Ag₂SiS₃ [Cc, monoclinic] was studied in HISS, where its computed smallest valence-to-conduction band gap at the same k-point equals 3.158 eV, its G_VRH equals 17.27 GPa, its VRH Young's modulus equals 47.01 GPa, its isotropic Poisson ratio (VRH) equals 0.361, its polycrystalline P-wave velocity equals 4.243 km/s and its transverse acoustic velocity vT in polycrystalline form equals 1.980 km/s.
the bismuth lead tin oxide Bi₂PbSnO₆ [R3̄, rhombohedral] was studied in GW (G0W0@PBEsol), where its computed smallest valence-to-conduction band gap at the same k-point equals 2.604 eV.
the scandium titanium oxide Sc₂Ti₂O₇ [C2/m, monoclinic] (with the lattice vectors of Sc₂Si₂O₇) was studied in evGW0@PBEsol, where its computed smallest valence-to-conduction band gap at the same k-point equals 6.296 eV.
RbNaCdSnS₄ [I4̄, tetragonal] was studied in revPBE0+SOC, where its computed smallest valence-to-conduction band gap at the same k-point equals 3.786 eV.
lithium metavanadate [Cm, monoclinic] was studied in r²SCAN+D3(BJ)-ATM, where its computed smallest valence-to-conduction band gap at the same k-point equals 3.306 eV. Experimentally, LiVO3 (C2/c) has a band gap of 3.1 eV (powder, 295 K, diffuse reflectance).
Within mBJ, zinc orthosilicate [I4̄2m, tetragonal] is found to have a computed smallest valence-to-conduction band gap at the same k-point of 5.398 eV. In experiments on Zn2SiO4 (willemite, R-3), the band gap is 5.4 eV.
Within SCAN, Li2GeI4 [C2/m] is found to have a computed smallest valence-to-conduction band gap at the same k-point of 2.347 eV.
Al3AsSb2 [Imm2] (at 6 GPa) was studied in MGGAC, where its computed smallest valence-to-conduction band gap at the same k-point equals 1.695 eV.